Simulation summary

* NaGe$_{3}$P$_{3}$ (Pmc2$_{1}$), -3% equibiaxial strain in (001), other strain components zero: PBE energy relative to the unstrained cell 12.32 meV/atom, mean in-plane stress, positive in tension -2.940 GPa
* MnS (Cmc2$_{1}$): PET-OMat-S+D3(BJ) (machine-learned potential) (remark: doubtful) bulk modulus 44 GPa; vs experiment: MnS (Fm-3m): bulk modulus 74 GPa (powder, X-ray diffraction in a diamond anvil cell)
* HfTaSi2 (P4/mmm): r2SCAN density of states within about 0.2 eV of the Fermi level 0.476 states/eV per atom, mean Fermi velocity 5.408 10⁵ m/s, shear modulus (Hill average) 66.45 GPa, Young's modulus (Hill average) 173.0 GPa, elastic constant C11 228.4 GPa, elastic constant C12 157.5 GPa
* SnSSe, sheet: PBE formation energy -0.36 eV/atom
* 4H-SiC (P6$_{3}$mc), -2.4% (0001) biaxial strain: GFN1-xTB (tight binding) mean electron effective mass 0.53 m_e; vs experiment: unstrained SiC (4H, P63mc): electron mass 0.36 m_e (conductivity)
* GaB$_{7}$N$_{4}$As$_{4}$ (Pmm2): rev-vdW-DF2 volume 13.6 Å³/atom
* Hg$_{2}$SeTe (R3m), at a pressure of 1.5 GPa: MACE-MPA-0 (machine-learned potential) lowest optical phonon at the zone centre (negative if imaginary) 21.71 cm⁻¹
* Ca$_{4}$AsSbO (I4mm): HSE06@PBE calculated smallest direct gap 2.188 eV
* fluorite-type PtSn2 (Fm-3m): LDA volume 22.1 Å³/atom; vs experiment: volume 22.19 Å³/atom (diffraction)
* cubic LaAlO$_{3}$, +2% equibiaxial strain in (111), other strain components zero: PBE+D4 energy relative to the unstrained cell 12.48 meV/atom, mean in-plane stress, positive in tension 9.189 GPa
* InAlO3 (Imma): PBE longest distance from O to its first shell of neighbours 2.069 Å
* Ta2NbVO10 (Pm), +2% biaxial strain in the (100) plane: r2SCAN (remark: doubtful) energy relative to the unstrained cell 13.85 meV/atom
* ZnGeN$_{2}$ (R3m): SevenNet-l3i5 (machine-learned potential) volume 11.9 Å³/atom; vs experiment: ZnGeN2 (Pna21): volume 11.40 Å³/atom (diffraction)
* SnPbSSe (Pm): r2SCAN calculated smallest direct gap 1.183 eV
* Ta$_{4}$Ti$_{2}$N$_{3}$ (C2/m): PBEsol density of states within about 0.2 eV of the Fermi level 0.314 states/eV per atom
* Na2HOI (Pnma): PBEsol mean electron effective mass 0.39 m_e